Computed values

Q: What does r2SCAN+D3(BJ) give for ZnTe in F-43m?
A: The volume is 27.7 Å³/atom.
As measured, it has a volume of 28.08 Å³/atom (diffraction).

Q: What does r²SCAN give for Ga3As2Sb in Cm, No. 8?
A: The volume is 24.7 Å³/atom.

Q: What does r²SCAN give for LuScTa2O8 in Cm (-2% uniaxial strain along [100])?
A: The volume is 14.2 Å³/atom.

Q: What does PBE give for CsRbCl2 in P4/mmm (+1% biaxial strain in the (001) plane)?
A: The volume is 35.2 Å³/atom.

Task: estimate the LDA result for Hg5S3Se2 in R3m, No. 160.
Answer: volume 26.1 Å³/atom

Task: estimate the PBE result for CdHgZn2S4 in P3m1, No. 156.
Answer: volume 23.3 Å³/atom

Q: What does PBE give for orthorhombic NaTaO3 in Pnma, No. 62 (uniaxially strained by -2% along [001])?
A: The volume is 12.0 Å³/atom.
Experimentally, unstrained NaTaO3 (Pnma) has a volume of 12.54 Å³/atom (diffraction).

Task: estimate the PBE+D3(BJ) result for W2Se3Te in Pmm2, No. 25.
Answer: volume 21.0 Å³/atom

Q: What does GFN1-xTB (tight binding) give for SnSi4C5 in R3m, No. 160?
A: The volume is 11.7 Å³/atom.

Q: What does SevenNet-l3i5 (machine-learned potential) give for MgCdTi2O6 in R3, No. 146?
A: The volume is 11.3 Å³/atom.

Q: What does PET-OMAD-S (machine-learned potential) give for Ta2Rh in I4/mcm?
A: The volume is 16.6 Å³/atom.

Q: What does CHGNet 0.3.0 (machine-learned potential) give for FeZnSSe in Cm, No. 8 (ε_biax = +0.8% in the (001) plane) (remark: doubtful)?
A: The volume is 21.8 Å³/atom.